DFT results

| formula | space group | system | theory | remark | result | experimental value |
|---|---|---|---|---|---|---|
| CuHfScZn | P4/nmm | - | r2SCAN | - | magnetic moment per atom 0.23 Bohr magnetons per atom | - |
| As2GeTe4 | R-3m | - | r2SCAN | - | ε_inf 66.26 | - |
| Ga2SSe2 | Cc | - | r2SCAN | - | density ρ 4.51 g/cc; signed distance to the hull of all other phases (positive above) 2 meV atom⁻¹; crystal binding energy relative to isolated atoms 3.48 eV/atom | - |
| BiCa5Pt2 | I4/mcm | - | r2SCAN | - | formation enthalpy -0.93 eV/atom | - |
| F4GaRb | I4_1/a | - | r2SCAN | - | density ρ 3.66 g/cc; crystal binding energy relative to isolated atoms 4.14 eV/atom | - |
| BBe2FO3 | R-3c | - | PBE | - | formation enthalpy -2.80 eV/atom | - |
| BiScSe3 | P2_1/m | NM calculation | r2SCAN+rVV10 | - | modulus of rigidity (G) 20.6 GPa; tensile modulus 51.5 GPa | - |
| In2SrTl2 | I4/mmm | - | r2SCAN | - | magnetic moment per atom 0.00 Bohr magnetons per atom | - |
| BaRe2Si2 | I4/mmm | - | r2SCAN | - | volume 20.6 Å³ per atom | - |
| Cs3InSn5 | I4mm | - | r2SCAN | - | magnetic moment per atom 0.00 Bohr magnetons per atom | - |
| C2Na2 | P6_3/mmc | - | r2SCAN | - | density ρ 1.78 g/cc; signed distance to the hull of all other phases (positive above) 224 meV atom⁻¹ | C2Na2 (I41/acd): density 1.575 g/cm³ (288 K) |
| ClF2Mo | P4_2/mnm | - | r2SCAN+U | - | calculated E_gap 3.51 eV | - |
| β-AgMgSb | - | - | r2SCAN+rVV10 | - | volume 21.9 Å³ per atom | AgMgSb (I-4c2): volume 22.27 Å³/atom (diffraction) |
| BaPtAs | P-6m2 | - | r2SCAN+rVV10 | - | volume 25.6 Å³ per atom | - |
| GdHS | P-6m2 | - | r2SCAN | - | density ρ 6.71 g/cc; crystal binding energy relative to isolated atoms 4.84 eV/atom | - |
| Mn5Ni2O12 | P-1 | - | PBE | - | formation enthalpy -1.47 eV/atom | - |
| Li2Lu2O5Rb2 | P3m1 | - | r2SCANh | - | calculated Eg^dir 3.55 eV; density ρ 6.48 g/cc; signed distance to the hull of all other phases (positive above) 81 meV atom⁻¹ | - |
| beta-O3Te | - | - | diffusion Monte Carlo on cohesion (with LDA's fixed nodes, against r2SCAN) | - | DMC correction to E_coh -0.37 eV/atom | - |
| Co3W4 | P6/mmm | - | r2SCAN | - | volume 13.4 Å³ per atom | - |
| BaFeN | P4/nmm | - | r2SCAN+rVV10 | - | largest site-resolved magnetic moment 2.55 μB; μ0M 0.00 T; magnitude of the spin polarisation P at the Fermi energy 0.0 %; min(E_non-FM) − EFM -79 meV per magnetic atom | - |
| ordered Cs0.5Rb0.5Au | Fm-3m | - | PBE | - | magnetic moment per atom 0.00 Bohr magnetons per atom | - |
| BeCaClP | P-3m1 | - | r2SCAN+rVV10 | - | density ρ 2.42 g/cc; signed distance to the hull of all other phases (positive above) 39 meV atom⁻¹; crystal binding energy relative to isolated atoms 4.30 eV/atom | - |
| Lu6O7S2 | P-3m1 | - | HSE06 | - | calculated E_gap 4.27 eV | - |
| CdClO15Rb4V5 | P4 | - | r2SCAN | - | calculated Eg^dir 2.47 eV | - |
| Lu2O9Zr3 | P1 | - | r2SCAN | - | density ρ 7.42 g/cc; signed distance to the hull of all other phases (positive above) 29 meV atom⁻¹; crystal binding energy relative to isolated atoms 7.43 eV/atom | - |
| NiAs-type AsTi | - | - | PBEsol+DMFT at 600 K with a fixed double counting | - | proportion of states on the magnetic ions at the poorer edge of the DMFT band gap, defined as 0 if the gap is absent or set by a broad band 0.0 % | - |
| K3O8V2Y | P-3m1 | - | DD-r2SCANH with spin-orbit coupling | - | DD-r2SCANH minimum direct gap minus fundamental gap 0.12 eV | - |
| LiNiVO4 | P4122 | - | r2SCAN+U | the magnetic order is undecided | magnetic moment per atom 0.00 Bohr magnetons per atom | - |
| Ba2Cr2O8Sr | P1 | - | r2SCAN+U | - | calculated Eg^dir 0.55 eV | - |
| NNiV | P4/nmm | - | r2SCAN | - | magnetic moment per atom 0.00 Bohr magnetons per atom | - |
| Ag2AuTi | P4/nmm | - | r2SCAN | - | volume 17.1 Å³ per atom | - |
| Ca3EuN2I2 | Pm | - | r2SCAN | - | volume 23.4 Å³ per atom | - |